Calculated properties

When CsVBr3 in P6_3/mmc (+1.5% (10-10) biaxial strain) is calculated with PBEsol (remark: not the ground state), the lattice constant c is 6.481 Å, the density is 4.480 g/cm³, the mean distance to the nearest neighbour is 2.827 Å, the shortest distance from Cs to its first shell of neighbours is 3.711 Å, the longest distance from Cs to its first shell of neighbours is 3.972 Å and the strain normal to the (10-10) plane is -0.803 %. When unstrained CsVBr3 (P63/mmc) is measured, a = 7.57, c = 6.32 Å (diffraction).
We ran LDA on MnRuCo2Ge2 in P-3m1 and found that its density of states within about 0.2 eV of the Fermi level is 0.520 states/eV per atom, its spin polarisation near the Fermi level is 60.12 % and its largest spin moment on one atom is 2.999 μB.
When InAlPSb in Pmm2 (+0.75% (010) biaxial strain) is calculated with PBE+D3(BJ), the theoretical band gap is 0.29 eV.
We ran PBE on IrNi3Si4 in Pm (+2% (100) biaxial strain) (remark: doubtful) and found that its energy relative to the unstrained cell is 7.171 meV/atom.
We ran vdW-DF on NbWN2Cl2 in Cm and found that its volume is 17.0 Å³ per atom.
When Ga5InN6 in P2/m (in the unit cell of Sc5InN6) is calculated with HSE06, the theoretical band gap is 1.19 eV.
We ran r2SCAN+D3(BJ) on SnWS3Se in P3m1 and found that its energy of formation is -0.45 eV per atom.
When AlNbTe4 in I222 (+4.5% shear strain between [010] and [001]) is calculated with B3PW91, the theoretical smallest direct gap is 1.584 eV.
When corundum-type Ga2O3 (+3% (0001) biaxial strain) is calculated with PBEsol, the volume is 10.1 Å³ per atom. In the lab, unstrained Ga2O3 (C2/m) shows a volume of 10.44 Å³/atom (273 K, diffraction).
When NbWMoSi6 in I4mm is calculated with PBE, the energy of formation is -0.43 eV per atom.
We ran LDA on MoPdGe in P4/nmm and found that its density of states within about 0.2 eV of the Fermi level is 0.644 states/eV per atom.
We ran MACE-MPA-0+D3(BJ) (machine-learned potential) on Mg2Cd2CaZnO6 in Cm and found that its energy of formation is -2.08 eV per atom.
We ran PBE on InGaNAs in Pmm2 and found that its energy of formation is 0.03 eV per atom.
We ran PBEsol on a 2D sheet of CoBrCl (isotropic in-plane strain of +1.5%) and found that its work function is 5.92 eV.
When Ba2LaTaO6 in Pmm2 (external pressure of 2 GPa) is calculated with r2SCAN, the volume is 17.5 Å³ per atom.
When NbMo3S8 in Pmm2 (sheared by +1.5% between the [100] and [001] axes) is calculated with r2SCAN+D3(BJ), the density of states within about 0.4 eV of the Fermi level is 0.223 states/eV per atom, the energy relative to the unstrained cell is 1.020 meV/atom and the shear stress is 1.211 GPa.